Simulation summary

Crystal & Symmetry & Case & Theory & Remark & Result & measured \\
\hline
Nb4Mo3Ru7 & P2/m & Ta substituting for Mo (8-fold site), 1 in 6 & GGA-PBEsol & - & substitutional energy -1.11 eV & - \\
CaMnF5 & C2/c & - & r2SCAN+rVV10 & not the ground state & largest on-site spin moment 3.404 μ_B & - \\
AlCr$_3$Zn$_2$Se$_8$ & R$\bar{3}$m, #166 & neutral copper interstitial defect, 28-atom supercell, referenced to the pure elements & GGA-PBEsol & - & energy of formation 1.21 eV & - \\
CaLa2Zn3 & P4/mmm & neutral Zn vacancy (next to 8 La), 24-atom cell & r²SCAN & - & DOS within ~0.4 eV of E$_F$ 0.835 states/eV per atom & - \\
ordered NbW$_{0.25}$Mo$_{0.75}$ & P4/mmm, #123 & manganese atom occupying a molybdenum lattice site (site 1 of 2), 1 in every 12 substituted & r2SCAN+rVV10 & - & DOS within ~0.4 eV of E$_F$ 0.657 states/eV per atom & - \\
Cd$_3$MgS$_3$Se & Pmmm, #47 & - & MACE-MPA-0 (machine-learned potential) & - & incompressibility 70 GPa & - \\
Nb$_2$ZrHfN$_4$ & P3m1, #156 & neutral hafnium vacancy, 32-atom supercell, referenced to the pure elements & GGA-PBEsol & - & energy of formation 3.20 eV & - \\
CrK$_3$H$_6$ (110) surface & Fm$\bar{3}$m, #225 & 11.9 Å slab & HSE12s & - & calculated E$_g$ 3.89 eV & - \\
BiSc$_2$SbTe$_6$ & Pm, #6 & - & SevenNet-0+D3(BJ) (machine-learned potential) & - & lowest ω$_{opt}$(Γ) (< 0 if imaginary) 38.28 1/cm & - \\
In5AsSb4 & Imm2 & (100) surface, 9.1 Å film & r2SCAN+rVV10 & - & calculated E$_g$^dir 1.062 eV & - \\
InNbTa & I4mm, #107 & lead atom occupying an indium lattice site, 1 in every 9 substituted & r²SCAN & - & substitutional energy 0.38 eV & - \\
Rh$_5$W & P$\bar{6}$2m, #189 & - & SCAN & - & DOS within ~0.4 eV of E$_F$ 0.988 states/eV per atom & - \\
SnPdSe$_4$ & C2/m, #12 & neutral selenium vacancy (next to 1 Pd and 2 Sn), 36-atom supercell, referenced to the pure elements & PET-MAD-S 1.6+D3(BJ) (machine-learned potential) & - & energy of formation 1.11 eV & - \\
In$_3$ZnAg$_3$ (0001) surface & P6$_3$/mmc, #194 & 6.7 Å slab & HSE & - & DOS within ~0.2 eV of E$_F$ 0.486 states/eV per atom & - \\
Ag3Cu2InSn2 & Pm & Cd substituting for Ag (next to 2 Ag, 4 Cu, 2 In and 3 Sn), 1 in 12 & r²SCAN & - & a-axis length 5.958 Å; cell parameter along the b axis 4.398 Å; c-axis lattice parameter 5.813 Å; average distance from the impurity site to the 11 nearest atoms 3.013 Å; ΔV$_{atom}$/V$_{atom}$ 1.380 % & - \\
RbO$_8$ & C2/m, #12 & neutral oxygen vacancy (3-fold site), calculated in a cell of 36 atoms & r²SCAN & doubtful: the average over energy may be far from the value at the Fermi level itself, and can even change the other way & DOS within ~0.4 eV of E$_F$ 0.383 states/eV per atom & - \\
Ag$_2$Pd$_7$ & - & slab cut parallel to the (10$\bar{1}$1) plane, approximately 11 Å thick, {311} in cubic notation & HSE & - & calculated E$_g$ 0.00 eV & - \\
half-Heusler PdTiGe & - & neutral germanium vacancy, calculated in a cell of 48 atoms & r²SCAN & - & average outward movement of the atoms coordinating the defect site -0.071 Å; maximum host-atom displacement Δr$_{max}$ 0.081 Å & - \\
half-Heusler MnNiSb (110) surface & - & 4.1 Å slab & DFT-LDA & - & surface energy σ 1.72 J/m² & - \\
GeBi4Te7 & P-3m1 & Mg substituting for Bi (site 1 of 2), 1 in 12 & MACE-MPA-0 (machine-learned potential) & doubtful: it includes the strain energy of another functional's geometry & substitutional energy -0.77 eV & - \\
Ga$_2$CuSc & P4/mmm, #123 & titanium atom occupying a scandium lattice site, 1 in every 8 substituted & HSE & doubtful: it includes the strain energy of another functional's geometry & substitutional energy 0.21 eV & - \\
Zr$_3$Hf$_2$C$_2$N$_3$ & R3m, #160 & phosphorus atom occupying a carbon lattice site (next to 3 Hf and 3 Zr), 1 in every 8 substituted & r2SCAN+SOC & doubtful: it includes the strain energy of another functional's geometry & substitutional energy 1.31 eV & - \\
Cu$_7$Ni$_3$ (010) surface & C2/m, #12 & 5.3 Å slab & HSE & - & DOS within ~0.2 eV of E$_F$ 0.315 states/eV per atom & - \\
CsH$_2$PO$_4$ & Fdd2, #43 & - & SevenNet-l3i5 (machine-learned potential) & - & volume per atom 15.4 Å³/atom & CsH2PO4 (P21/m): volume = 14.67 Å³/atom (diffraction) \\